DFT results

K2UZrO6 in Fm-3m was studied in DFT (r2SCAN), where its crystal density equals 5.68 g/cm³, its energy relative to competing phases equals -4 meV per atom and its E_coh equals 6.11 eV/atom.
MgBeCl4 in P-42c was studied in r2SCAN+rVV10, where its total magnetic moment per atom equals 0.0 μB per atom.
Ba4HgSn6 in P-6m2 was studied in r2SCAN+rVV10, where its total magnetic moment per atom equals 0.0 μB per atom.
LaAg2Si2 in I4/mmm was studied in DFT (r2SCAN), where its average volume per atom equals 20 Å^3/atom. Experimentally, it has a volume of 19.63 Å³/atom (diffraction).
Within phonons alone in r2SCAN, at 300 K, LiPdCu2 in P4/mmm is found to have a mean free path of conduction electrons at 300 K with the r2SCAN meta-GGA of 28.3 nm.
(H3O)Cl in R3m was studied in r2SCAN+rVV10, where its enthalpy of formation equals -1.0 eV/atom.
Cd2SbI in I-42d was studied in r2SCAN+rVV10, where its average electron effective mass equals 0.12 m_e.
HgAl2Se4 in Fd-3m was studied in hybrid DFT (HSE06), where its computed VBM–CBM gap equals 1.4 eV.
Within DFT (r2SCAN), Os2Rh in Cmcm is found to have an average volume per atom of 14 Å^3/atom.
CsCl-type ThSe was studied in phonons alone in PBEsol, at 300 K, where its electron mean free path at 300 K equals 32.8 nm.
Within r2SCAN+rVV10, Ag2CdTeI2 in Imm2 is found to have an average volume per atom of 35 Å^3/atom.
CaSnN2 in R-3m was studied in DFT (r2SCAN), where its crystal density equals 5.94 g/cm³, its energy relative to competing phases equals -85 meV per atom and its E_coh equals 4.33 eV/atom.